Calculated properties

Rb₂AgCoCl₆ [#12]; r2SCAN+U+rVV10; theoretical energy gap 0.46 eV
La2MoO6 [I-42m]; DFT-HSE06; theoretical energy gap 5.00 eV [experimental value: band gap = 3.65 eV (powder, absorption edge from reflection spectrum)]
Rb3Zn2F7 [R3m]; DFT-r2SCAN; theoretical energy gap 4.82 eV
Sr₂CdUO₆ [#14]; DFT-HSE06; theoretical energy gap 3.77 eV
RbK₃O₂ [#132]; DFT-HSE06; theoretical energy gap 2.96 eV
BeIn₂S₄ [#82]; DD-r2SCANH with spin-orbit coupling; theoretical energy gap 3.39 eV
Sr₂HfGeO₆ [#127]; DD-r2SCANH with spin-orbit coupling; theoretical energy gap 5.22 eV
NiFeO2(OH) [R3m]; DFT-HSE06; theoretical energy gap 2.72 eV
Li₃IrTe₆ [#166]; DFT-HSE06; theoretical energy gap 0.00 eV
CaPtF6 [R-3]; DFT-HSE06; theoretical energy gap 4.96 eV
Ag₂SrGeS₄ [#121]; DFT-HSE06; theoretical energy gap 1.36 eV [experimental value: band gap = 1.73 eV (tetragonal Ag2BaGeS4 type, powder, diffuse reflectance)]
Cs4CrS4 [R3c]; DFT-PBE; theoretical energy gap 0.74 eV
CuSeS [P213]; r2SCAN+rVV10; theoretical energy gap 0.00 eV [experimental value: CuSeS (phase not stated): band gap = 0 eV (a metal, no gap)]
Rb₄MnSe₃ [#9]; DFT-r2SCAN; theoretical energy gap 1.65 eV
MgFe(CN)₄ [#65]; DFT-r2SCAN; theoretical energy gap 0.50 eV
Ag3F8 [P-1]; DFT-HSE06; theoretical energy gap 2.51 eV